First-principles data

According to HISS, InB3P3Sb [R3m] has a V/N of 16 A^3/atom.

At the optB88-vdW level, Sn2SiS2Se4 [P3m1] (at 1 GPa) shows a theoretical energy band gap of 0.2 eV.

According to DFT (r2SCAN), Sr3TiAl2O9 [P-3m1] (+1% biaxial strain in the (0001) plane, other dimensions held) has a near-Fermi-level density of states (DOS, window half-width ≈ 0.4 eV) of 0.553 states/eV per atom, a strain energy of 2.934 meV atom⁻¹ and a half-trace of the in-plane stress tensor (compression negative) of 4.020 GPa.

According to EAM (force field), TaW7 [P4/mmm] (remark: without LO-TO splitting) has a highest-frequency Γ mode without LO–TO splitting of 229 cm⁻¹.

According to r2SCAN+SOC, Cd3Au3Ag2 [C2/m] (remark: doubtful: it includes the strain energy of another functional's geometry) has an alloy formation enthalpy from the Cmmm parent compounds Au3Ag and Cd3Ag of -127.0 meV atom⁻¹.

According to r2SCAN-L, IrGa2 [Immm] has a ΔH_f of -0.3 eV per atom.

At the hybrid DFT (HSE06) level, NbIr2 [I4/mmm] shows a near-Fermi-level density of states (DOS, window half-width ≈ 0.2 eV) of 1.090 states/eV per atom and an average band velocity magnitude at E_F of 3.708 10⁵ m/s.

According to MEAM (force field), CoPd3 [P4/mmm] (-1% biaxial strain in the (001) plane) has a lowest optical phonon frequency at Γ (imaginary shown as negative) of 102.2 cm⁻¹.

According to WC, L12 trinickel aluminide (+1% uniaxial strain along [001]) has a near-Fermi-level density of states (DOS, window half-width ≈ 0.2 eV) of 1.082 states/eV per atom, an average band velocity magnitude at E_F of 2.167 10⁵ m/s, a spin polarisation in the vicinity of the Fermi level of -17.73 % and a highest spin magnetic moment among all atomic sites of 0.148 Bohr magnetons. In experiments on unstrained Ni3Al (cubic Cu3Au type (L1_2), Pm-3m), the ordered moment is 0.075 μB (for Ni, magnetisation).

According to SevenNet-l3i5 (machine-learned potential), Zr6InSi [Pm-3] has a lowest optical phonon frequency at Γ (imaginary shown as negative) of 90.72 cm⁻¹.

According to DFT (PBEsol), Ba2LuPdO6 [Fm-3m] has a bulk modulus B_0 of 147 GPa.

According to revTPSS, MgScPdCu [F-43m] has a near-Fermi-level density of states (DOS, window half-width ≈ 0.2 eV) of 0.641 states/eV per atom and an average band velocity magnitude at E_F of 5.678 10⁵ m/s.